At the PET-MAD-S 1.6 (machine-learned potential) level, barium niobium fluoride (BaNb2F6) in P-31m, #162 shows a bulk modulus B of 79 GPa.

According to vdW-DF2, CuCdI3 in C2/m (remark: doubtful) has a direction-averaged hole mass mh (harmonic mean) of 1.422 m₀.

According to r²SCAN, TiPSe in Immm, #71 has a mean atomic volume of 16.7 A^3/atom.

According to GGA-PBEsol, intermetallic Sc4HfCu in P4/mmm, #123 has a ΔEf of -0.05 eV/atom.

According to r²SCAN, strontium magnesium oxide (SrMgO2) in P4/nmm, #129 (remark: doubtful: two programs disagree under PBEsol) has a lowest optical phonon frequency at Γ (imaginary shown as negative) of 82.22 cm^-1.

At the HSE level, Cd3Mg2S3Te2 in R3m, #160 (-0.8% uniaxial strain along [11-20]) shows a mean atomic volume of 28.2 A^3/atom.

At the r²SCAN level, BeCdSSe in P-4m2, #115 shows an effective mass of electrons of 0.21 m₀.

According to GFN1-xTB (tight binding), ordered Ge0.25Si0.75 in I-42d, #122 has a mean atomic volume of 22.6 A^3/atom.

At the GGA-PBEsol level, B2NP in P-4m2 (+3% biaxial strain in the (110) plane, other dimensions held) shows a lowest optical phonon frequency at Γ (imaginary shown as negative) of 245.5 cm^-1.

In the lab, unstrained Ti2N (P42/mnm) shows a volume of 12.37 Å³/atom (diffraction). At the r²SCAN level, ε-Ti2N (-1.5% uniaxial strain along [110]) shows a mean atomic volume of 12.2 A^3/atom.

At the PET-OMAD-S (machine-learned potential) level, intermetallic Ta4Cr in R-3m, #166 shows a lowest optical phonon frequency at Γ (imaginary shown as negative) of 112.3 cm^-1.

According to DD-r²SCANH, SnZrCl6 in R-3 (-0.8% uniaxial strain along [0001]) has a computed VBM–CBM gap of 4.08 eV.

At the r²SCAN level, CaY2Te3 in P-3m1 shows a ρλ along the c-axis of 152.2 10⁻¹⁶ Ω m².

At the GGA-PBEsol level, K3Cd2Cl7 in I4/mmm shows a mean atomic volume of 28.3 A^3/atom.

According to HSE06+D3(BJ), GaIn3Se3S in Cm, #8 has a ΔEf of -0.63 eV/atom.

At the AM05 level, Al4V3MnY2C2 in Fmmm, #69 (remark: not the ground state) shows a DOS within ~0.4 eV of EF of 0.671 states/eV per atom, a spin polarisation near the Fermi level of -0.06 % and a maximum local spin moment of 1.673 μ_B.

At the HSE level, YRu2RhB2 in Cmmm shows a computed VBM–CBM gap of 0.00 eV.

According to HSE, intermetallic BaCaZn2Al2 in P-3m1, #164 has a computed VBM–CBM gap of 0.00 eV.

At the DSH level, Bi4Sb2Se3 in P-3m1, #164 shows a computed Eg (direct) of 0.723 eV.

At the PET-OMat-S (machine-learned potential) level, B4P2NSb in P-4m2, #115 shows a ΔEf of 0.09 eV/atom.

At the RPA@r²SCAN level, 1T-TiSe2 in P-3m1 shows a ΔEf of -1.20 eV/atom.

At the GGA-PBEsol level, Y3RuNi2 in P4/mmm (on the lattice of Y3RuAu2) shows a resistivity ρ at 300 K of 17.5 μΩ-cm.

According to LDA+U, ordered Mg0.5Zn0.5O in R-3m, #166 has a mean atomic volume of 8.9 A^3/atom.

According to r²SCAN, Ta2V3 in Fmmm (at 4 GPa) has an a of 3.154 Å, a unit-cell edge length b of 4.515 Å, a lattice parameter c of 21.02 Å, a theoretical density of 11.43 g/cm3, a ⟨dNN⟩ of 2.538 Å and a d_min(Ta–first shell) of 2.680 Å.